First-principles data

As measured, TiSi (Pnma) has a Young's modulus of 264 GPa (polycrystal, nanoindentation at 50 mN). Within PET-MAD-S 1.6 (machine-learned potential), FeB-type TiSi in Pnma, no. 62 is found to have a shear modulus (Hill average) of 94.81 GPa, a Young's modulus (Hill average) of 231.3 GPa, a Poisson's ratio (Hill average) of 0.220, a longitudinal speed of sound in a polycrystal of 7.876 km/s, a transverse speed of sound in a polycrystal of 4.721 km/s and an elastic Debye temperature of 633.0 K.

GaIn₅Se₅S in P3m1, no. 156 was studied in PBE+D3(BJ), where its shear modulus (Hill average) equals 16.27 GPa, its Young's modulus (Hill average) equals 41.22 GPa, its elastic constant C11 equals 70.43 GPa, its elastic constant C12 equals 22.30 GPa and its elastic constant C13 equals 14.50 GPa.